Computed values

crystal	symmetry	case	method	remark	result	expt.
NpAs	Fm-3m	-	HSE06 hybrid DFT	-	net spin moment 1.9 μ_B/atom	-
BaGe₄O₉	#150	under biaxial strain of +1.6% in the (112̄0) plane	r2SCAN meta-GGA	-	lattice parameter a 11.75 Å; unit-cell edge length c 4.831 Å; ρ_calc 5.005 g/cm³; average nearest-neighbor distance 1.836 Å; shortest Ge–neighbor distance in the first coordination shell 1.745 Å; maximum first-shell Ge–neighbour separation r_max 1.916 Å	unstrained BaGe4O9 (P321): a = 11.61, c = 4.74 Å (X-ray powder diffraction); unstrained BaGe4O9 (hexagonal): density 5.09 g/cm³
La2Zr2O7	Fd-3m	-	DFT (PBEsol)	-	effective mass of electrons 0.97 m0	-
AuCaAs	#187	-	r2SCAN+D3(BJ)	doubtful: it includes the strain energy of another functional's geometry	formation energy per atom -1.0 eV/atom	-
BaK₂SiSe₄	#121	-	MACE-MPA-0 (machine-learned potential)	-	cell volume per atom 34 Å³ per atom	-
AlCoNbLi	#131	-	r2SCAN meta-GGA	-	near-Fermi-level density of states (DOS, window half-width ≈ 0.4 eV) 0.356 states/eV per atom; spin polarisation near the Fermi level -7.58 %; largest single-site spin moment (m_max) 1.097 μB; energy per atom referenced to the F4̄3m atomic arrangement 198.0 meV/atom	-
Sn₂Au₂Mg₂Sr	#166	-	PET-MAD-S 1.6 (machine-learned potential)	-	lowest optical phonon frequency at Γ (imaginary shown as negative) 38.50 cm⁻¹	-
FeSeSN₃Cl₂	#2	-	HSE06 hybrid DFT	-	net spin moment 0.4 μ_B/atom	-
Mn₆Mo₂VSi₃	#12	-	HISS	-	theoretical bandgap energy 0.0 eV	-
Mo6SnGe	P4/mmm	-	HSE06 hybrid DFT	-	cell volume per atom 16 Å³ per atom	-
Sn₂CdNa₆	#12	under biaxial strain of -2% in the (100) plane	r2SCAN meta-GGA	-	near-Fermi-level density of states (DOS, window half-width ≈ 0.2 eV) 0.100 states/eV per atom; strain energy per atom 3.628 meV/atom; mean in-plane stress σ_∥ (positive = tensile) -0.875 GPa	-
Pb₃AlPd₂	#42	-	DFT (PBEsol)	-	formation energy per atom -0.2 eV/atom	-